formula, symmetry, case, theory, remark, result, experimental value
Ca2HfPt7P3, "I-4m2, No. 119", "neutral phosphorus-on-platinum antisite (site 1 of 4), 26-atom host supercell", r²SCAN, -, average outward displacement of the defect's nearest neighbors 0.027 angstrom; maximum atomic displacement in the host lattice 0.539 angstrom, -
CsCl-type FeSi(110), -, 17.4 Å thin film, rMS-RPBEl, -, density of states N(E) averaged over approximately EF ± 0.2 eV 0.246 states/eV per atom, -
Be2Si2As3P, "C2, No. 5", -, r²SCAN, -, hole effective mass mh* harmonically averaged over directions 0.248 m₀; VRH shear modulus G 66.91 GPa; VRH-averaged elastic modulus E 160.0 GPa; mixing enthalpy with respect to I-42d BeSiP2 and I-42d BeSiAs2 3.888 meV atom⁻¹; ν (Hill average) 0.196; longitudinal wave velocity of the polycrystalline aggregate 6.882 km/s, -
V, "Pm-3n, No. 223", "neutral oxygen interstitial defect, 32-atom simulation cell, with respect to the elemental phases", HSE06, doubtful: it includes the strain energy of another functional's geometry, E_f -4.32 eV, -
TaW5(100), "C2/m, No. 12", 14.3 Å thin film, BEEF-vdW, doubtful, density of states N(E) averaged over approximately EF ± 0.2 eV 0.672 states/eV per atom, -
ZrWCoSi2, "I-4m2, No. 119", -, r²SCAN, -, length of lattice vector a 3.742 angstrom; lattice constant c 10.88 angstrom, -
ordered ScSe0.8S0.2, "Immm, No. 71", -, PBEsol, -, lowest Γ-point phonon frequency excluding acoustic modes (imaginary reported as negative) 66.54 cm^-1, -
BaSr2Fe3O9, "P-3m1, No. 164", -, r2SCAN+rVV10, -, density of states N(E) averaged over approximately EF ± 0.4 eV 0.161 states/eV per atom; near-EF spin polarization 21.95 %; maximum site-projected spin moment 3.354 μ_B, -
La4PtNiPd2, "Pmm2, No. 25", -, LDA (VWN), -, density of states N(E) averaged over approximately EF ± 0.4 eV 0.779 states/eV per atom, -
LuScO3, Pnma, "(100) surface, 8.4 Å film", PBEsol, -, E_vac − E_VBM 5.85 eV, -
MoSi2-type Ti2Pd, I4/mmm, "Be substituting for Pd, 1 in 9", PBEsol, -, density of states N(E) averaged over approximately EF ± 0.4 eV 0.792 states/eV per atom, -
Au2SnBi, Pmmn, "(100) surface, 8.8 Å film", BLYP, -, work function φ 4.03 eV, -
ordered Hg0.2Zn0.8S, "I-4, No. 82", -, HSE06, -, computed largest Eg near the Fermi energy 2.593 eV; computed gap between the highest occupied and lowest unoccupied levels 2.593 eV, -
MgZr3, "Pmmn, No. 59", -, r²SCAN, -, formation enthalpy 0.04 eV per atom, -
Sr2Pd4Zn3Al, P-4m2, "In substituting for Al, 1 in 4", optB88-vdW, doubtful: it includes the strain energy of another functional's geometry, substitution energy 0.45 eV, -
InGaAlP3(110), "Cmc21, No. 36", 7.7 Å thin film, PBEsol+D3(BJ), -, E_vac − E_VBM 5.51 eV, -
ZrCoNiSn, F-43m, "(110) surface, 4.4 Å film", HSE06, doubtful: it includes the strain energy of another functional's geometry, surface energy γ 1.54 J/m², -
HfZrInAl, "P4mm, No. 99", "neutral hafnium interstitial, 32-atom simulation cell, with respect to the elemental phases", PBEsol, -, E_f 4.40 eV, -
SrCd2, Imma, -, SOGGA, -, volume 27.6 Å3/atom, volume 28.46 Å³/atom (diffraction)
NiRhF6, "R-3, No. 148", -, MVS, -, maximum site-projected spin moment 1.877 μ_B, -
Ta2Ru3Al(110), "P4/mmm, No. 123", 8.8 Å thin film, MACE-MPA-0 (machine-learned potential), -, surface energy γ 2.08 J/m², -
double perovskite Ca2FeReO6(010), -, 8.3 Å thin film, r²SCAN, doubtful, conduction band minimum below the vacuum level 4.15 eV, -
Al2NP, "P3m1, No. 156", "selenium substituting for phosphorus (site 2 of 2), 1/8 substitution", LDA, -, computed gap between the highest occupied and lowest unoccupied levels 0.000 eV, -
YCuBi2(101), "P4/nmm, No. 129", 8.1 Å thin film, PET-MAD-S 1.6 (machine-learned potential), -, surface energy γ 0.60 J/m², -